With r2SCAN+rVV10, we obtain for MnS6F2 (space group C2/m) (-1.2% biaxial strain in the (010) plane) a net magnetic moment μ of 0.56 Bohr magnetons per atom. With WC, we obtain for Hf<sub>2</sub>Co<sub>3</sub>Ni<sub>4</sub> (space group C2/m) a net magnetic moment μ of 0.35 Bohr magnetons per atom. Calculations on TiVPt<sub>2</sub>Se<sub>8</sub> (space group P2/m) (on the lattice of ZrVPt2Se8) with hybrid DFT (HSE06) yield a net magnetic moment μ of 0.10 Bohr magnetons per atom. With DFT (LDA), we obtain for FeCoPtNi (space group Pmmm) a net magnetic moment μ of 1.35 Bohr magnetons per atom. As measured, Fe0.25Co0.25Ni0.25Pt0.25 (alloy, Fm-3m) has a saturation moment per atom of 1.456 μB (50 K, isothermal magnetization curve). With DFT (LDA), we obtain for 1T-VTe<sub>2</sub> (space group P-3m1) (-1.5% biaxial strain in the (0001) plane) a net magnetic moment μ of 0.00 Bohr magnetons per atom. With PBEsol+SOC, we obtain for PdNi5 (space group P-62m) (on the lattice of MnNi5) a net magnetic moment μ of 0.58 Bohr magnetons per atom. With DFT (PBEsol), we obtain for Pd<sub>2</sub>Fe<sub>3</sub>Co<sub>2</sub> (space group Imm2) a net magnetic moment μ of 1.76 Bohr magnetons per atom. Calculations on Ni2CoGaO6 (space group R3) (+2% biaxial strain in the (0001) plane) with hybrid DFT (HSE06) yield a net magnetic moment μ of 0.20 Bohr magnetons per atom. Calculations on LiOsCl<sub>6</sub> (space group R-3) with WC yield a net magnetic moment μ of 0.36 Bohr magnetons per atom. Calculations on RuCrSb<sub>2</sub> (space group Pmc2<sub>1</sub>) with v2-sregTM yield a net magnetic moment μ of 0.75 Bohr magnetons per atom. With DFT (PBEsol), we obtain for Co<sub>4</sub>NiCu<sub>3</sub> (space group R-3m) (at 2.5 GPa) a net magnetic moment μ of 0.86 Bohr magnetons per atom. With WC, we obtain for Fe<sub>2</sub>PtNi<sub>5</sub> (space group Cmmm) (+0.5% biaxial strain in the (001) plane) a net magnetic moment μ of 1.20 Bohr magnetons per atom. With DFT (PBEsol), we obtain for W<sub>3</sub>FeCo<sub>4</sub> (space group I4/mmm) (on the lattice of Cr3FeCo4) a net magnetic moment μ of 0.00 Bohr magnetons per atom. Calculations on ordered YCo<sub>2</sub>Si<sub>0.5</sub>Ge<sub>0.5</sub> (space group Amm2) (spins alternating (010) planes) with hybrid DFT (HSE06) yield a net magnetic moment μ of 0.00 Bohr magnetons per atom. With DFT (r2SCAN), we obtain for UIrSb (space group F-43m) a net magnetic moment μ of 0.67 Bohr magnetons per atom. Calculations on BaVO<sub>2</sub>H (space group P4/mmm) with sX-LDA yield a net magnetic moment μ of 0.40 Bohr magnetons per atom. Calculations on CoNi<sub>6</sub>Ga (space group P4/mmm) with mBEEF yield a net magnetic moment μ of 0.68 Bohr magnetons per atom. With HSE06+D3(BJ), we obtain for W<sub>2</sub>VS<sub>4</sub>Te<sub>2</sub> (space group P3m1) a net magnetic moment μ of 0.11 Bohr magnetons per atom. Calculations on CrZn<sub>3</sub> (space group I4/mmm) (spins alternating (001) planes) with DFT (PBEsol) yield a net magnetic moment μ of 0.00 Bohr magnetons per atom. With DFT (PBEsol), we obtain for SrNi<sub>3</sub>O<sub>4</sub> (space group P4/mmm) a net magnetic moment μ of 0.21 Bohr magnetons per atom. Calculations on Ag<sub>2</sub>MnF<sub>6</sub> (space group C2/m) with DFT (r2SCAN) yield a net magnetic moment μ of 0.33 Bohr magnetons per atom. With LMBJ, we obtain for CuAs<sub>2</sub>O<sub>6</sub> (space group P-1) (-2.4% uniaxial strain along [010]) a net magnetic moment μ of 0.11 Bohr magnetons per atom. With DFT (PBEsol), we obtain for FrKMnF<sub>5</sub> (space group Pmmm) (+1.8% shear strain between [001] and [100]) a net magnetic moment μ of 0.00 Bohr magnetons per atom. With rVV10, we obtain for W<sub>2</sub>VSe<sub>4</sub>Te<sub>2</sub> (space group P3m1) a net magnetic moment μ of 0.11 Bohr magnetons per atom.